Computed values

Within r2SCAN-L, CrCo (space group Pm-3m, No. 221) (remark: doubtful) is found to have a volume per atom of 11 Å^3/atom. TaCoNiGa (space group P4/nmm, No. 129) was studied in HSE12s (remark: doubtful: it includes the strain energy of another functional's geometry), where its configurational energy (F-43m ordering taken as zero) equals -408.6 meV/atom. Within DFT (LDA), In2SnSTe2 (space group P3m1, No. 156) is found to have a DOS within ~0.2 eV of E_F of 0.337 states/eV per atom. Within DFT-PBEsol, Y2ScIrAl3Sn2 (space group Amm2, No. 38) is found to have a ΔE_f of -0.8 eV per atom. LiNbIrAl (space group P-42m, No. 111) (-1.6% (100) biaxial strain) was studied in DFT-HSE06, where its computed band-gap energy equals 0.0 eV. TiNi2Si6 (space group Immm, No. 71) was studied in TASK, where its DOS within ~0.2 eV of E_F equals 0.367 states/eV per atom. Within DFT-PBEsol, CdCrRh4Ga2 (space group P4/mmm, No. 123) is found to have a ΔE_f of -0.4 eV per atom. VW3S3Se5 (space group P3m1, No. 156) was studied in PBEsol+DMFT, where its computed band-gap energy equals 0.0 eV. Within DFT-r2SCAN, WMoGeSi3 (space group P4mm, No. 99) is found to have a lattice parameter along the a axis of 3.236 Å, a c-axis length of 7.915 Å, a crystal density of 8.751 g/cc, a mean nearest-neighbour distance of 2.594 Å, a minimum first-shell coordination distance d_min of Ge of 2.621 Å and a maximum first-shell Ge–neighbour separation r_max of 2.691 Å. Within mTASK, GeTeF6 (space group R-3, No. 148) (at 10 GPa) is found to have a m_e* of 0.87 m0. calcium hydride (CaH2) (space group Fm-3m, No. 225) (+1% (001) biaxial strain) was studied in mBEEF, where its volume per atom equals 14 Å^3/atom. Experiment gives unstrained CaH2 (Pnma) a volume of 12.23 Å³/atom (293 K, diffraction). Within HSE06+D3, C2H6Zn (space group P2_1/c, No. 14) (at 4 GPa) is found to have a maximum first-shell Zn–neighbour separation r_max of 1.928 Å and a (V − V_0)/V_0 of -22.34 %. FeNi2Al3 (space group P4/mmm, No. 123) was studied in DFT-r2SCAN, where its optical reflectivity at a wavelength of 589 nm equals 46.36 %, its refractive index at 589 nm equals 2.432, its absorption index k at 589 nm equals 2.521, its refractive index at 193 nm equals 2.157 and its absorption index k at 193 nm equals 2.183. Within DFT-r2SCAN, VSe (space group Pnma) is found to have a crystal density of 6.767 g/cc, a mean nearest-neighbour distance of 2.447 Å, a lattice parameter along the a axis of 6.358 Å, a length of lattice vector b of 3.366 Å, a c-axis length of 5.959 Å and an average of the 8 shortest interatomic distances from the V site of 2.595 Å. Within DFT-PBEsol, Cr3Ge5Se2Te6 (space group Cm) is found to have a ΔE_f of 0.0 eV per atom. PtNi2Ge4 (space group R-3m, No. 166) (-2.4% (0001) biaxial strain) was studied in DFT-HSE06, where its computed band-gap energy equals 0.0 eV. Ti3NbC2N2 (space group R3m, No. 160) (-1.5% axial strain in the [11-20] direction) was studied in vdW-DF-cx, where its DOS within ~0.2 eV of E_F equals 0.367 states/eV per atom. Within DFT-r2SCAN, Ru2Ni3Al3Si2 (space group Amm2, No. 38) is found to have a volume per atom of 12 Å^3/atom. Nb2GeSe2 (space group R-3m, No. 166) (-1.2% axial strain in the [1-100] direction) was studied in OFR2, where its DOS within ~0.2 eV of E_F equals 0.532 states/eV per atom. rutile vanadium dioxide (+3.38% shear, axes [110] and [001]) was studied in PET-OMat-S (machine-learned potential) (remark: doubtful: it relaxed to a cell whose proportions differ from the given one's by over 8%), where its strain energy per atom equals 4.159 meV/atom and its shear stress equals 3.896 GPa. Nb2GaAl3 (space group R-3m, No. 166) was studied in DFT-PBEsol, where its B_0 equals 149 GPa. MnCoNi14 (space group Amm2, No. 38) (-3.6% axial strain in the [010] direction) was studied in DFT-r2SCAN, where its lattice parameter along the a axis equals 8.142 Å, its length of lattice vector b equals 4.767 Å, its c-axis length equals 8.685 Å, its crystal density equals 9.218 g/cc, its mean nearest-neighbour distance equals 2.382 Å and its minimum first-shell coordination distance d_min of Co equals 2.383 Å. B4PBiSb2 (space group Pmm2, No. 25) was studied in HSE12s, where its computed band-gap energy equals 0.4 eV. Within DFT-PBEsol, cubic perovskite BaFeO3 (+1.2% axial strain in the [001] direction) is found to have a volume per atom of 12 Å^3/atom. Experimentally, unstrained BaFeO3 (R3m) has a volume of 13.08 Å³/atom (293 K, diffraction). Within PBEsol+DMFT, ScHf2TiC4 (space group P2/m, No. 10) is found to have a maximum long-time d-shell magnetic moment in the paramagnetic phase of 0.058 μB, a largest instantaneous d-electron local moment of 1.472 μB and a quasiparticle mass enhancement 1/Z of 1.009. Within MS1, CrCoCuIn (space group P4/nmm, No. 129) is found to have a DOS within ~0.2 eV of E_F of 0.572 states/eV per atom, a spin polarization near E_F of 41.17 % and a largest local spin magnetic moment μ_spin of 2.936 μB. Within DFT-HSE06, LiNbS3 (space group R-3, No. 148) is found to have a computed band-gap energy of 1.9 eV. Mn3Co13 (space group Cmm2) was studied in MACE-MPA-0 (machine-learned potential), where its B_0 equals 107 GPa. MgMnSi (space group P4/nmm) was studied in DFT-PBEsol (remark: without LO-TO splitting), where its highest Γ-point phonon frequency equals 383 cm^-1. Within PBE0-1/3, Cs2LiCoF6 (space group P-3m1, No. 164) is found to have a largest local spin magnetic moment μ_spin of 3.335 μB. Ba2Pt3HgSn4 (space group P-4m2) was studied in DFT-r2SCAN (remark: doubtful), where its DOS within ~0.2 eV of E_F equals 0.416 states/eV per atom. Within HLE17, BaSrAgAs (space group F-43m) is found to have a threshold energy for strong absorption (10 per micrometer) of 0.884 eV, an optical reflectivity at a wavelength of 589 nm of 28.29 %, a refractive index at 589 nm of 2.755, an absorption index k at 589 nm of 1.126, a refractive index at 193 nm of 1.005 and an absorption index k at 193 nm of 1.224.